DFT results

Cd2AsI [P3m1, No. 156], freestanding sheet, layer count 1
functional: hybrid DFT (HSE06)
ionization potential: 4.58 eV

Mg2PCl [P3m1, No. 156], (11-20) facet, 5.9-Å-thick slab
functional: DFT (PBE)
ionization potential: 4.93 eV

RbBSe3 [P21/c, No. 14], (001) facet, 8.9-Å-thick slab
functional: DFT (PBE)
ionization potential: 4.29 eV

O3-NaCoO2, (11-20) facet, 8.8-Å-thick slab
functional: DFT (PBE)
ionization potential: 3.20 eV

Zn2SeTe [R3m, No. 160], (11-20) facet, 6.3-Å-thick slab
functional: DFT (PBE)
ionization potential: 5.45 eV

M'-LuTaO4 [P2/c, No. 13], (010) facet, 5.4-Å-thick slab
functional: DFT (r2SCAN)
ionization potential: 8.09 eV

MnZnS2 [P3m1, No. 156], (11-20) facet, 5.8-Å-thick slab
functional: DFT-LDA
remark: not the ground state
ionization potential: 5.04 eV

Sn3SeTe2 [P-3m1], (10-10) surface, 15.1 Å film
functional: DFT (PBEsol)
ionization potential: 4.27 eV

Al2NP [R3m, No. 160], (11-20) facet, 6.9-Å-thick slab
functional: PBE+D3
ionization potential: 5.25 eV

diamond-cubic Ge [Fd-3m, No. 227], (110) facet, H-capped slab of thickness 18.3 Å
functional: DFT (r2SCAN)
ionization potential: 4.34 eV

Na2LaLuS4 [C2/m, No. 12], (010) facet, 10.1-Å-thick slab
functional: DFT (PBEsol)
ionization potential: 4.74 eV

SnGeS2Se2 [Pm, No. 6], freestanding sheet, layer count 1
functional: PBE+D3(BJ)
remark: doubtful
ionization potential: 5.76 eV

HfSe2, freestanding sheet
functional: DFT (PBE)
ionization potential: 5.57 eV

rock-salt SnSe, (001) facet, 9.1-Å-thick slab
functional: hybrid DFT (HSE06)
ionization potential: 4.40 eV
measured: SnSe (orthorhombic (GeS-type, Pnma)): ionisation energy 4.92 eV ((100) face, XPS secondary cut-off)

Ga3N2As [Imm2], (100) surface, 6.9 Å film
functional: DFT-LDA
ionization potential: 5.43 eV

CdSiNSb [P3m1, No. 156], (11-20) facet, 5.9-Å-thick slab
functional: DFT (PBE)
ionization potential: 4.84 eV

CsNC [Amm2, No. 38], (010) facet, 17.2-Å-thick slab
functional: DFT (PBEsol)
ionization potential: 5.70 eV

PbSn4Se5 [I4/mmm, No. 139], (100) facet, 4.2-Å-thick slab
functional: DFT (PBEsol)
ionization potential: 4.75 eV

InGaPAs [P3m1, No. 156], (11-20) facet, 6.1-Å-thick slab
functional: HSEsol
ionization potential: 5.86 eV

Ga2NP [P3m1], (11-20) surface, 7.0 Å film
functional: PW91
ionization potential: 5.37 eV

AgO4I [I-42m], (100) surface, 7.8 Å film
functional: DFT (PBEsol)
ionization potential: 6.66 eV

PbSe [Cmcm, No. 63], freestanding sheet, 3-layer slab
functional: HSE06@PBE
ionization potential: 4.77 eV

4H-SnS2 [P63mc], sheet, 1 layer
functional: PBE+D3(BJ)
ionization potential: 6.75 eV
measured: SnS2 (P-3m1): ionisation energy 6.44 eV (single crystal, 300 K, slight surface contamination, possible band bending, XPS)

baddeleyite (ZrO2), (010) facet, 10.4-Å-thick slab
functional: HSE06@PBE
ionization potential: 4.78 eV